Computed values

formula & symmetry & system & theory & calculated band gap [eV] & expt. \\
\hline
Ga6P2AsSb3 & Pmm2 & at the lattice parameters of In6P2AsSb3 & PBE+D4 & 0.0 & - \\
ZrTiO4 & P21/c & - & hybrid DFT (HSE06) & 3.8 & ZrTiO4 (alloy, Pbcn): band gap 3.65 eV (diffuse reflectance at room temperature) \\